First-principles data

(0 1 0) AgBiSe₃Sr surface (P2₁/m, no. 11), 10.4 Å thick film by HLE17 -> computed min. direct gap 1.944 eV
Ga₂Te₅ (I4/m, no. 87), Na_{Te} defect (4-fold site), 1 out of 20 by hybrid DFT (HSE06) -> computed widest gap in the density of states around E_F 1.581 eV, computed energy gap between occupied and unoccupied states 0.000 eV; vs experiment: Ga2Te5 (I4/m): smallest direct gap = 1.36 eV (film, optical absorption corrected for scattering)
Rh3Cu5 (R-3m), neutral Rh-on-Cu antisite (site 2 of 3), 32-atom cell by DFT (PBEsol) -> near-Fermi-level density of states (DOS, window half-width ≈ 0.4 eV) 0.978 states/eV per atom
(112̄0) Al₆Au₃Co surface (P3m1, no. 156), 4.2 Å thick film by DFT-LDA -> computed band gap 0.00 eV
(1 0 0) Hf₂PtSi₂ surface (P4/mbm, no. 127), 9.5 Å thick film by DFT (r2SCAN) -> γ_surf 2.01 J m⁻²
Ir₂TaZr (P4/mmm, no. 123), neutral V_{Ir} defect, simulation box of 32 atoms by DFT-LDA -> near-Fermi-level density of states (DOS, window half-width ≈ 0.4 eV) 0.756 states/eV per atom
Ge₂Si₅Sn₇ (Imm2, no. 44) by MS1 -> near-Fermi-level density of states (DOS, window half-width ≈ 0.4 eV) 0.089 states/eV per atom
Ta3IrRh2 (P4/mmm) by hybrid DFT (HSE06) -> near-Fermi-level density of states (DOS, window half-width ≈ 0.4 eV) 0.630 states/eV per atom